Crystal & Symmetry & Method & Average volume per atom [Å³/atom] & observed \\
\hline
2H-BaMnO3 & P63/mmc & r²SCAN & 13.6 & volume 13.54 Å³/atom (diffraction) \\
ScSbS$_{3}$ & Pnma & r2SCAN+D4 & 23.1 & - \\